Formula  Symmetry  System  Theory  Remark  Result  lab value
ZrHfCN  R3m  biaxial ε_∥ = -1.5%, (0001) plane  SevenNet-l3i5 (machine-learned potential)  -  mean atomic volume 12.2 Å3/atom  -
AgMn₃N  P4̄m2  -  HSE06  -  largest local spin magnetic moment μ_spin 3.990 μ_B  AgMn3N (Pm-3m): ordered moment 3.1 μB (for Mn, at 4.2 K)
Mg₅SeTe₄  I4̄  -  GGA-PBE  -  E_form -0.95 eV/atom  -
Sn₅MgO₆  P4mm  -  r2SCAN+D3(BJ)  -  mean atomic volume 17.3 Å3/atom  -
Ag₃InO₂  Cmce  biaxial ε_∥ = -1.5%, (100) plane  PBE+D3(BJ)  -  calculated VBM–CBM gap 0.00 eV  -
CSi₃  Cmcm  -  r²SCAN  -  isotropic aggregate V_S 6.043 km/s; Debye temperature from elastic wave velocities 808.3 K  -
NiCo₂Fe₂  R3m  -  SevenNet-0 (machine-learned potential)  -  mean atomic volume 11.2 Å3/atom  -
sodium cobalt oxide  Pmmn  -  SCAN  -  largest local spin magnetic moment μ_spin 1.842 μ_B  -
Ga2TeSe  P63mc  +3% biaxial strain in the (0001) plane  LDA  -  mean atomic volume 27.2 Å3/atom  -
AsSbSTe₂  R3m  external pressure of 3 GPa  GW (G0W0@PBE)  doubtful: the step to a band edge, which was taken from another method's bands, may not hold here  calculated VBM–CBM gap 0.19 eV  -
W₂GeSiO₈  Cmm2  -  optB86b-vdW  -  density of states N(E) averaged over approximately E_F ± 0.4 eV 0.309 states/eV per atom  -
SnSi3C2Ge2  Pm  -  r²SCAN  doubtful: a label or description may not fit the structure that was computed  first-shell Ge bond distance (max.) 3.136 Å  -
AlY₂ScO₆  R3  -  SevenNet-l3i5 (machine-learned potential)  -  softest optical mode frequency at q = 0 (negative if unstable) 151.2 1/cm  -
ZnHgSeTe  R3m  -  GGA-PBE  -  E_form -0.32 eV/atom  -
AlGaN₂  P3m1  under uniaxial strain of -0.5% in the [11̄00] direction  LAK  -  energy difference ΔE with respect to the unstrained lattice 0.370 meV/atom; uniaxial normal stress (compression negative) -1.731 GPa  -
hafnium titanate  I4̄m2  biaxial ε_∥ = +2%, (001) plane  GGA-PBEsol  without LO-TO splitting  highest Γ-point phonon frequency 635 1/cm  -